| compound | symmetry | system | expt. | functional | result |
|---|---|---|---|---|---|
| ordered Sn0.125Ge0.25Si0.625 | Pm, No. 6 | C_Ge (next to 3 Si and 1 Sn), 1 out of 8 | - | HISS | calculated largest energy gap near the Fermi level 0.835 eV; calculated E_LUMO − E_HOMO 0.835 eV |
| C2Hf3Si | P6_3/mmc, No. 194 | - | - | LDA | average DOS within approximately ±0.4 eV of the Fermi level 0.255 states/eV per atom |
| zircon-type LuVO4 | I41/amd | Br substituting for O, 1 in 24 | - | r2SCAN | net spin magnetic moment per cell 1 μB; maximum site-projected spin moment 0.742 μB |
| Ba4SiGe3N8 | P-4 | - | - | TASK | reciprocal of the direction-averaged inverse hole effective mass 1.204 mₑ; median ħω of optical transitions 8.375 eV |
| As3PS3Y8 | R-3m, No. 166 | H_i (q = 0), periodic cell with 30 atoms | - | r²SCAN+SOC | average DOS within approximately ±0.4 eV of the Fermi level 0.341 states/eV per atom |
| (010)-oriented BiFrNa2 surface | Pmmn, No. 59 | 7.6 Å thick layer | - | MS-B86bl | EA 2.17 eV |
| (010)-oriented O2PdRb2 surface | Cmc2_1, No. 36 | 5.6 Å thick layer | - | r²SCAN+D3(BJ) | ionization energy 1.15 eV |
| β-MgMoO4 | C2/m | In substituting for Mg (site 1 of 2), 1 in 4 | undoped MgMoO4 (C2/m): band gap 4.97 eV (single crystal, optical absorption edge) | HSE06 | calculated largest energy gap near the Fermi level 3.762 eV; calculated E_LUMO − E_HOMO 0.298 eV; net spin magnetic moment per cell 1 μB; maximum site-projected spin moment 0.414 μB |